Computed values

Cs2TiF6 (P-3m1), in the Cs2HfF6 lattice; r2SCAN; lowest optical phonon at the zone centre (negative if imaginary): 47.75 cm⁻¹; mean electronic relative permittivity: 2.279; long-wavelength refractive index (mean over directions): 1.510
BiAsO4 (I41/a); HSE06; calculated band gap: 4.42 eV
ordered TiMoGe0.5Si0.5 (P4mm); MACE-MPA-0 (machine-learned potential) (remark: doubtful: the cell is unstable against strain in DFT); bulk modulus: 207 GPa
Sb4AlNAs4 (I-4), in the Sb4GaNAs4 lattice; PBEsol; calculated band gap: 0.00 eV
NbCuNi6 (Cmmm), at 4 GPa; r2SCAN+SOC; density of states within about 0.2 eV of the Fermi level: 1.008 states/eV per atom
Cu5AuIn2 (I4/mmm), in the Pd5AuIn2 lattice; r2SCAN+SOC; density of states within about 0.2 eV of the Fermi level: 0.305 states/eV per atom
Na2TlBiI3Br3 (P1); DD-r2SCANH; calculated band gap: 3.90 eV
CaZn2GaSi (I-4m2), in the CaZn2AlSi lattice; PBEsol; resistivity at 300 K: 12.0 μΩ cm
Hf2TiN (P6_3/mmc); r2SCAN; lowest optical phonon at the zone centre (negative if imaginary): 42.27 cm⁻¹
VNb (Cmmm); r2SCAN; density: 7.583 g/cm³; mean distance to the nearest neighbour: 2.645 Å; lattice constant a: 3.202 Å; lattice constant b: 4.673 Å; lattice constant c: 4.211 Å; mean distance from the Nb site to its 8 nearest neighbours: 2.739 Å
P2Se3 (P-3m1), in the As2Se3 lattice; r2SCAN+D3(BJ); mean distance to the nearest neighbour: 2.598 Å; mean distance from the P site to its 6 nearest neighbours: 2.643 Å
InGa2B2As5 (R3m); PET-OMAD-S (machine-learned potential) (remark: without LO-TO splitting); highest zone-center phonon frequency: 625 cm⁻¹
Zr3SSe5 (P3m1); rVV10; volume: 25.6 Å³ per atom
CuAg (P-3m1); PBEsol (remark: without LO-TO splitting); highest zone-center phonon frequency: 235 cm⁻¹
α-quartz SiO2 (P3_221), at a pressure of 1.5 GPa; PET-OMAD-S (machine-learned potential); bulk modulus: 37 GPa [experiment: SiO2 (α-quartz, P3121) at ambient pressure: bulk modulus 37 GPa]
Cd3GeN (Pm-3m); PET-MAD-S 1.6 (machine-learned potential); lowest optical phonon at the zone centre (negative if imaginary): 26.55 cm⁻¹
AgIn2BiS2 (I-4m2); SCAN; density of states within about 0.2 eV of the Fermi level: 0.127 states/eV per atom
Al4N3P (Pm), +3% equibiaxial strain in (001), other strain components zero; r2SCAN; calculated band gap: 1.00 eV
Ca4Pt2FeNiN2 (I4/mmm), +1.6% biaxial strain parallel to (001); r2SCAN; density of states within about 0.2 eV of the Fermi level: 0.245 states/eV per atom; spin polarisation near the Fermi level: 58.98 %; largest spin moment on one atom: 2.202 μB; energy relative to the unstrained cell: 4.542 meV/atom; mean in-plane stress, positive in tension: 2.527 GPa
ZrN (P-62m); SevenNet-0 (machine-learned potential); volume: 13.5 Å³ per atom [experiment: ZrN (Fm-3m): volume 11.99 Å³/atom (diffraction)]
Sb3AsO2S4 (Cm); HSE06+D3(BJ) (remark: doubtful: it relaxed to a cell whose proportions differ from the given one's by over 8%); hole mass (harmonic mean over directions): 1.345 m_e; highest zone-centre vibration of the computed cell: 687.0 cm⁻¹
Al2BN2P (Imm2), in the Ga2BN2P lattice; HSE06; calculated band gap: 1.93 eV
Hf2SnBi3 (P-4m2); HSE06; calculated band gap: 0.00 eV
Sr2GaO4 (I4/mmm); SevenNet-0 (machine-learned potential); formation energy: -2.26 eV per atom
BaIr2As2 (I4/mmm); rev-vdW-DF2; formation energy: -0.63 eV per atom
CrP (Cmcm); PBEsol (remark: without LO-TO splitting); highest zone-center phonon frequency: 512 cm⁻¹
Al4N2PSb (Cm); N12 (remark: doubtful: it includes the strain energy of another functional's geometry); formation energy: -0.30 eV per atom
La2Mn4Al3GaC2 (I4mm); PBEsol; net magnetic moment: 0.25 μB per atom
Ti4Al3 (P6/mmm); RPA@r2SCAN; formation energy: -0.35 eV per atom
K2CdSiSe4 (I-42m); PBEsol (remark: without LO-TO splitting); highest zone-center phonon frequency: 425 cm⁻¹
BaMn2Sb2 (I4/mmm), +2% strain applied along the [100] axis; MACE-MPA-0 (machine-learned potential) (remark: not the ground state); volume: 26.4 Å³ per atom
orthorhombic Ag3Sn, -1.5% strain applied along the [010] axis; r2SCAN; lowest optical phonon at the zone centre (negative if imaginary): 60.16 cm⁻¹